Computed values

Calculations on LiAlSe2 [I-42d] with GW (G0W0 from HSE06) yield a computed smallest direct gap of 4.763 eV. In the lab, LiAlSe2 (Pna21) shows a band gap of 3.6 eV (powder, optical band gap).
Calculations on LiSr2NSe [P4/mmm] with PET-OMAD-S (machine-learned potential) yield a formation energy of -1.2 eV per atom.
Calculations on ZrCoAs [F4̄3m, No. 216] ((001)-plane biaxial strain: +2.4%, cell clamped out of plane) with PET-OMat-S (machine-learned potential) yield an energy relative to the unstrained cell of 18.85 meV/atom and a mean in-plane stress, positive in tension of 7.224 GPa.
With MS0, we obtain for RuCuP [F4̄3m, No. 216] a density of states within about 0.2 eV of the Fermi level of 0.471 states/eV per atom and a mean Fermi velocity of 6.340 10⁵ m/s.
Calculations on LaInTe₂ [R3m, No. 160] with PET-MAD-S 1.6 (machine-learned potential) yield an elastic constant C44 of 11.80 GPa, a Poisson's ratio (Hill average) of 0.285, a longitudinal speed of sound in a polycrystal of 2.747 km/s, a transverse speed of sound in a polycrystal of 1.507 km/s and an elastic Debye temperature of 148.3 K.
With PET-OMAD-S+D3(BJ) (machine-learned potential), we obtain for NaAgSe [F4̄3m, No. 216] a volume of 21 Å³ per atom.
Calculations on HfTiSe₂Te₂ [P3m1, No. 156] with rev-vdW-DF2 yield a formation energy of -1.0 eV per atom.
With DFT-PBEsol, we obtain for CaCoMnGe₂ [I4̄m2, No. 119] a lowest optical phonon at the zone centre (negative if imaginary) of 117.8 cm⁻¹.
Calculations on CaAg₂In [Fm3̄m, No. 225] (at a pressure of 4.5 GPa) with rSCAN yield a volume of 20 Å³ per atom.
With DFT (r2SCAN), we obtain for Mg3Rh3In [R-3m] a phonon-limited resistivity at 300 K of 10 μΩ cm.
With DFT (r2SCAN), we obtain for Ba₅In [P4/mmm, No. 123] a lattice constant a of 4.346 Å, a lattice constant c of 18.22 Å, a density of 3.867 g/cm³, a mean distance to the nearest neighbour of 4.003 Å, a shortest distance from Ba to its first shell of neighbours of 3.661 Å and a longest distance from Ba to its first shell of neighbours of 4.765 Å.
With DFT-PBEsol, we obtain for Sr₂ZnO₂I₂ [C2/m, No. 12] (remark: doubtful) a hole mass (harmonic mean over directions) of 0.765 m_e.
Calculations on Nb3W3Ge2Si [P-62m] with rMS-RPBEl yield a volume of 16 Å³ per atom.
Calculations on Sc₆AlN₇ [R3̄, No. 148] with evGW0@r²SCAN yield a computed band gap of 1.2 eV.
Calculations on AgAlSiSe₄ [I4̄, No. 82] with DFT-PBEsol yield a hole mass (harmonic mean over directions) of 0.974 m_e, a shear modulus (Hill average) of 20.83 GPa, a Young's modulus (Hill average) of 52.90 GPa, an elastic constant C11 of 55.83 GPa and an elastic constant C12 of 24.18 GPa.
Calculations on TiAs₂O₆F₂ [P3̄m1, No. 164] with GAM (remark: doubtful: it includes the strain energy of another functional's geometry) yield a formation energy of -1.7 eV per atom.
Calculations on CaPt₂B₂C [I4/mmm, No. 139] with DFT-PBEsol yield a lowest optical phonon at the zone centre (negative if imaginary) of 103.3 cm⁻¹, a resistivity from phonons at 300 K (in the basal plane) of 14.64 μΩ cm, a resistivity from phonons at 300 K (along c) of 15.67 μΩ cm, an electron-phonon coupling constant λ of 0.212 and an electrons' mean free path at 300 K of 19.87 nm.
Calculations on SrRu₂O₆ [P3̄1m, No. 162] ((101̄0)-plane biaxial strain: +1.6%, cell clamped out of plane) with GAM yield an energy relative to the unstrained cell of 3.523 meV/atom and a mean in-plane stress, positive in tension of 2.919 GPa.
Calculations on LaGa2Al2 [I4/mmm] with HISS yield a computed band gap of 0.0 eV.
Calculations on ScIn₂AlN₄ [I4̄, No. 82] with DFT (r2SCAN) yield a volume of 14 Å³ per atom.
Calculations on Ga₂Al₅P₄Sb₃ [R3m, No. 160] (+3% biaxial strain parallel to (112̄0)) with r²SCAN+rVV10 yield an energy relative to the unstrained cell of 19.75 meV/atom and a mean in-plane stress, positive in tension of 4.235 GPa.
With LC-ωPBE, we obtain for BaSrBiAsO₆ [R3, No. 146] a volume of 14 Å³ per atom.
Calculations on silicon carbide [P3m1, No. 156] (uniaxially strained by -1.5% along [112̄0]) with hybrid DFT (HSE06) (remark: without LO-TO splitting) yield a highest zone-center phonon of 965 cm⁻¹. Experimentally, unstrained SiC (3-layer polytype, F-43m) has a highest zone-centre phonon of 795 cm⁻¹ (Raman).
With DFT-PBEsol, we obtain for CaCu₂SiSe₄ [I4̄2m, No. 121] a volume of 23 Å³ per atom.
Calculations on Y₄O₄I₃Br [Cm, No. 8] with HSE06+D3(BJ) (remark: doubtful) yield a hole mass (harmonic mean over directions) of 0.870 m_e.
Calculations on Au5Ag [Cmmm] with DFT-PBEsol (remark: without LO-TO splitting) yield a highest zone-center phonon of 158 cm⁻¹.
Calculations on In5PAs4 [I-4m2] (-1.2% biaxial strain in the (001) plane) with SevenNet-l3i5+D3(BJ) (machine-learned potential) yield a lowest optical phonon at the zone centre (negative if imaginary) of 39.09 cm⁻¹.
Calculations on Ti₃AuN [P6₃/mmc, No. 194] with SCAN+rVV10 yield a volume of 14 Å³ per atom.
With r²SCAN+D3(BJ), we obtain for W₄Se₅STe₂ [P1, No. 1] a computed band gap of 1.0 eV.
With DFT (r2SCAN), we obtain for Cs₂PtCl₂Br₂ [Pmm2, No. 25] (-3% biaxial strain parallel to (001)) a static dielectric constant of 5.
Calculations on Sc₂MnAuC [P4/mmm, No. 123] with hybrid DFT (HSE06) (remark: not the ground state) yield a formation energy of -0.6 eV per atom.
Calculations on Nb₅W₃ [R32, No. 155] with DFT (r2SCAN) yield a volume of 18 Å³ per atom.